DFT results

According to r²SCAN, tetragonal Cr4 Fe1 Ta5 [#123] has a plasma frequency ωp of 4.33 eV, a Fermi-surface rms average of vF of 4.06 ×10⁵ m/s, a ρλ of 11.5 ×10⁻¹⁶ Ω m², a smallest principal plasma frequency of 2.28 eV, a largest intraband plasma frequency of 5.05 eV and a ρλ product along the best axis of 8.40 ×10⁻¹⁶ Ω m². According to r2SCAN+U, Na3Cr(CO3)(PO4) [P21/m] has an electron effective mass mn* (density of states) of 9.5 m₀, a conduction band effective density of states Nc at 300 K of 7.4e+20 per cm³, an energy difference from the first conduction band to the next with the same spin of 0.14 eV, an effective hole mass for density of states calculations of 21 m₀, an effective density of states in the valence band at 300 K of 2.4e+21 per cm³ and an energy separation to the next valence band of the same spin of 0.02 eV. According to r2SCAN+rVV10, orthorhombic Ba1 Ca1 Mg1 Se3 [#63] has a Ba 5p PDOS per atom integrated over occupied states of 6.0, a VBM-referenced center of mass of the occupied Ba 5p partial DOS of -12.44 eV, a Se 4p PDOS per atom integrated over occupied states of 5.4 and a VBM-referenced center of mass of the occupied Se 4p partial DOS of -1.47 eV. According to HSE06, monoclinic Ba3 Ga2 O8 Sc1 [#12] has a calculated min. direct gap of 2.47 eV. At the r²SCAN level, orthorhombic Ni1 Se4 Sn1 [#74] shows a color coordinate L* of 63, a CIE a* of 6, a colour coordinate b* of 1 and a CIELAB chroma C* of 6. At the HSE06 level, rhombohedral Ge3 I8 Mn1 [#166] shows a max. abs. magnetic moment per Mn atom (within atomic spheres) of 4.63 Bohr magnetons. According to r²SCAN, orthorhombic B2 Ir2 Np1 Rh1 [#65] has an E_form of -0.68 eV/atom. At the r²SCAN level, rhombohedral Co1 La6 Pt1 Rh2 [#146] shows a R at λ = 450 nm of 50 %, a R at λ = 550 nm of 51 %, a R at λ = 633 nm of 52 % and a R at λ = 650 nm of 53 %. According to r2SCAN+U, triclinic B2 Ba2 Fe2 Mg1 O18 P4 [#1] has an effective electron mass at 4° to the a direction of 7.5 m₀ and an effective electron mass at 3° to the c direction of 22 m₀. At the r²SCAN level, ZrCo6Zn5 [Cmmm] shows a Co–Zn nearest-neighbor distance of 2.44 Å and a Zr–Co nearest-neighbor distance of 2.58 Å. According to r2SCAN+rVV10, orthorhombic Cd1 Cs1 Pu1 S3 [#63] has a calculated min. direct gap of 0.65 eV and a calculated E_gap with SO coupling of 0.49 eV. According to HSE06, tetragonal S2 Sr1 [#140] has a calculated VBM–CBM gap of 2.35 eV. When S2 Sr1 (C2/c) is measured, the band gap is 2.47 eV (nanostructure, diffuse reflectance). At the r²SCAN level, monoclinic C3 V2 Zr2 [#12] shows an imaginary dielectric function ε2 (interband only) at 0.5 eV of 50, an imaginary dielectric function ε2 (interband only) at 0.75 eV of 40, an imaginary dielectric function ε2 (interband only) at 1 eV of 29, an imaginary dielectric function ε2 (interband only) at 1.25 eV of 24, an imaginary dielectric function ε2 (interband only) at 1.5 eV of 22 and an imaginary dielectric function ε2 (interband only) at 2 eV of 18. At the r²SCAN level, tetragonal Ag1 Al3 Pd12 [#123] shows a Pd 4d partial density of states at the Fermi level per eV per Pd atom of 0.83, an Ag 4d partial density of states at the Fermi level per eV per Ag atom of 0.15 and an Al 3p partial density of states at the Fermi level per eV per Al atom of 0.14. At the r²SCAN level, hexagonal F1 Te1 U1 [#187] shows a tellurium electric field gradient (Vzz) of 7.19 ×10²¹ V/m², a η of the EFG at Te of 0.13, a fluorine electric field gradient (Vzz) of -5.99 ×10²¹ V/m² and a η of the EFG at F of 0.02. According to r2SCAN+U, V2SbO6 [P42nm] has a CBM effective mass of 9.40 m₀. According to r²SCAN, orthorhombic Pt3 Rh5 [#65] has a ⟨V_Bader⟩(Rh) of 13.5 Å3 and a ⟨V_Bader⟩(Pt) of 15.6 Å3. According to r²SCAN, monoclinic B1 Cs1 Np1 S4 [#11] has a CBM effective mass of 8.30 m₀. According to r2SCAN+U, orthorhombic Cr2 Cu2 O7 [#43] has an a-axis hole mass mh,a of 1.1 m₀, a hole mass parallel to the c-axis of 2.5 m₀ and a hole effective mass along the b axis of 11 m₀. At the r²SCAN level, tetragonal O6 Rh2 Sb1 [#136] shows a plasma frequency ωp of 0.81 eV, a Fermi-surface rms average of vF of 1.31 ×10⁵ m/s, a ρλ of 105 ×10⁻¹⁶ Ω m², a smallest principal plasma frequency of 0.60 eV, a largest intraband plasma frequency of 0.89 eV and a ρλ product along the best axis of 89.1 ×10⁻¹⁶ Ω m². According to r²SCAN, monoclinic B1 Cd1 F6 Na1 [#5] has an average Bader charge of Na of 0.92 e, an average Bader charge of Cd of 1.53 e, an average Bader charge of B of 2.52 e and an average Bader charge of F of -0.83 e. At the r²SCAN level, orthorhombic In2 Mg5 [#63] shows a color coordinate L* of 93, a CIE a* of 0.00, a colour coordinate b* of -1 and a CIELAB chroma C* of 1. At the r²SCAN level, ScIr5 [Cmmm] shows an E_form of -0.42 eV/atom. According to r2SCAN+rVV10, orthorhombic Br1 Te1 U1 [#59] has a magnetic moment of 0.00 μ_B/atom. At the r²SCAN level, tetragonal Ag1 Pd5 Sb1 [#123] shows a ⟨V_Bader⟩(Pd) of 17.2 Å3, a ⟨V_Bader⟩(Ag) of 15.5 Å3 and a ⟨V_Bader⟩(Sb) of 17.6 Å3. According to r²SCAN, rhombohedral Al1 Hf3 Ru4 [#166] has an elastic constant C11 of 343 GPa, an elastic constant C12 of 134 GPa, an elastic constant C13 of 155 GPa, an elastic constant C33 of 336 GPa, an elastic constant C44 of 113 GPa and an elastic constant C14 of 18.8 GPa. According to r²SCAN, Ca2MgIr2 [Immm] has a magnetic moment on the iridium atom of 0.27 Bohr magnetons. According to r²SCAN, orthorhombic Au4 Ca1 Y1 [#38] has a Ca 3d partial density of states at the Fermi level per eV per Ca atom of 0.42, an Y 4d partial density of states at the Fermi level per eV per Y atom of 0.92 and an Au 5d partial density of states at the Fermi level per eV per Au atom of 0.059. According to r²SCAN, cubic Cr1 Ge1 Ir1 Mn1 [#216] has a V/N of 13.7 Å3/atom. According to r2SCAN+rVV10, monoclinic C5H4BrCl2CuN [#15] has a slope of Eg versus pressure of -43.5 meV/GPa, a calculated hydrostatic deformation potential of the gap (dE_g/dlnV) of 0.59 eV, a calculated rate of change of the minimum vertical gap with the natural logarithm of volume of 0.54 eV, a d ln M/d ln V of 0.03 and a bulk modulus of 13.6 GPa. According to r2SCAN+rVV10, monoclinic Bi1 Dy1 S4 Tl2 [#10] has a Dy–S nearest-neighbor distance of 2.75 Å, a Bi–S nearest-neighbor distance of 2.82 Å and a Tl–S nearest-neighbor distance of 3.16 Å. At the r²SCAN level, monoclinic Pd5 Pt5 V2 [#12] shows a V/N of 14.7 Å3/atom.